According to PW91, TaNbW2 in F-43m (at 12 GPa) has a cell volume per atom of 16.2 Å^3/atom.
According to PBEsol, ordered LiCl0.5Br0.5 in P3m1 has a cell volume per atom of 22.6 Å^3/atom.
According to PBEsol, Mo8N5 in P-4m2 has an average DOS within approximately ±0.4 eV of the Fermi level of 0.586 states/eV per atom.
According to PBE+D3(BJ), Hf3V2S10 in P-3m1 (in the unit cell of Hf3V2Se10) has an average DOS within approximately ±0.4 eV of the Fermi level of 0.399 states/eV per atom, a spin polarization ratio near the Fermi energy of 83.28 % and a maximum local spin moment of 1.171 Bohr magnetons.
According to PBEsol, NiPt in R-3m (FM state) has an a of 2.670 Å, a lattice parameter c of 25.34 Å, a ρ of 16.16 g/cc and an average nearest-neighbour interatomic distance of 2.505 Å.
At the PBE level, ordered PdNiGe0.5Si1.5 in Pm shows a ⟨dNN⟩ (Pd site, 10-fold coordination) of 2.669 Å.
At the PBEsol level, MgZn3O4 in P3m1 (+1.5% uniaxial strain along [0001]) (remark: doubtful) shows a static dielectric constant ε0 of 8.9.
At the r2SCAN level, InB2AlP4 in Amm2 (+2% uniaxial strain along [001]) shows a lowest q = 0 optical phonon frequency ν_opt (minus sign if imaginary) of 64.58 1/cm.
At the LDA level, bismuth manganite (BiMnO3) in P4mm (remark: doubtful: it includes the strain energy of another functional's geometry) shows an E_f of -1.57 eV atom⁻¹.
At the PBE+D3(BJ) level, ordered GeS0.25Se1.75 in C2 ((010) in-plane biaxial strain of +1.5%) (remark: doubtful: it relaxed to a cell whose proportions differ from the given one's by over 8%) shows a total energy per atom referenced to zero strain of 2.103 meV atom⁻¹ and a half-trace of the in-plane stress tensor (compression negative) of 0.840 GPa.
At the PET-OMat-S (machine-learned potential) level, Cu2PbGeSe4 in I-4 (remark: without LO-TO splitting) shows a highest Γ-point phonon frequency of 220 1/cm.
At the PBE level, marcasite-type ruthenium diantimonide (remark: without LO-TO splitting) shows a highest Γ-point phonon frequency of 232 1/cm.
At the PBE+D3(BJ) level, CuSn2ZnO4 in P4mm shows an E_f of -0.98 eV atom⁻¹.
At the PBEsol level, lanthanum disilicide (LaSi2) in P6/mmm (remark: doubtful) shows an average vF of 5.291 10⁵ m/s.
At the r2SCAN level, TaSi4C2Ge3 in R3m (remark: doubtful: it includes the strain energy of another functional's geometry) shows an E_f of 0.32 eV atom⁻¹.
At the PBEsol level, CoAg2Cu in Ama2 (-1% uniaxial strain along [010]) shows a maximum first-shell bond length around copper of 2.966 Å and an average transverse strain of 0.369 %.
Experiment gives unstrained Sr2CuO3 (Immm) a volume of 14.54 Å³/atom (diffraction). According to r2SCAN, distrontium cuprate (Sr2CuO3) in Immm (ε_[010] = -0.75%, uniaxial) has a cell volume per atom of 14.5 Å^3/atom.
At the PBE level, ordered Sn0.25Ge0.5Si0.25 in Cm shows an a of 13.84 Å, a b-axis lattice constant of 4.180 Å, a lattice parameter c of 7.247 Å, a ρ of 4.698 g/cc, an average nearest-neighbour interatomic distance of 2.505 Å and a lattice angle β of the conventional cell of 99.95 °.
At the PBE+D3(BJ) level, Ge2SiN4 in Pm (+2% [010] uniaxial strain, lateral dimensions fixed) shows an average electron effective mass of 0.34 m0.
According to HSE06@PBE, ordered In0.25Al0.75N in Pm ((001) in-plane biaxial strain of +1.5%) has a computed E_gap of 3.10 eV.
At the PBEsol level, La2AlNiO6 in P4/mmm (remark: doubtful) shows a magnetic moment per atom of 0.02 μB/atom.
Experiment gives NiP2 (C2/c) a = 6.374, b = 5.616, c = 5.629 Å (single crystal, 100 K, single-crystal X-ray diffraction, on the paper's own axes) and a density of 4.62 g/cm³. At the PBEsol level, monoclinic NiP2 in C2/c shows an a of 6.313 Å, a b-axis lattice constant of 5.568 Å, a lattice parameter c of 5.579 Å, a ρ of 4.705 g/cc, an average nearest-neighbour interatomic distance of 2.179 Å and a lattice angle β of the conventional cell of 119.7 °.
At the PBE level, RuCo2NiSi8 in C2/m ((010) in-plane biaxial strain of -0.5%) shows a cell volume per atom of 13.4 Å^3/atom.
At the PET-MAD-S 1.6 (machine-learned potential) level, Y2InN3 in P-3m1 shows an incompressibility of 171 GPa.
At the PBEsol level, Sb3GaPAs3 in Pmm2 shows a lowest q = 0 optical phonon frequency ν_opt (minus sign if imaginary) of 48.02 1/cm.
According to PBEsol, In2Ga3AlAs6 in Cm (+1.5% biaxial strain in the (001) plane, other dimensions held) (remark: doubtful) has a total energy per atom referenced to zero strain of 4.907 meV atom⁻¹.
According to r2SCAN, NaZn2BO3F2 in R32 (external pressure of 5 GPa) has a cell volume per atom of 11.3 Å^3/atom.
At the MACE-MPA-0 (machine-learned potential) level, TiNbCo4 in F-43m (+2.4% biaxial strain in the (111) plane) shows a total energy per atom referenced to zero strain of 12.73 meV atom⁻¹ and a half-trace of the in-plane stress tensor (compression negative) of 6.504 GPa.
At the rSCAN level, a sheet of SnS2 shows a hole effective mass mh* harmonically averaged over directions of 0.468 m0.
According to PBEsol, B2 ZrRu in Pm-3m (remark: without LO-TO splitting) has a highest Γ-point phonon frequency of 190 1/cm.
At the PBEsol level, Zr4IrCu3 in P4/mmm shows an E_f of -0.32 eV atom⁻¹.
At the PBEsol level, MgAl3B8 in C2/m (remark: doubtful) shows an average DOS within approximately ±0.4 eV of the Fermi level of 0.109 states/eV per atom.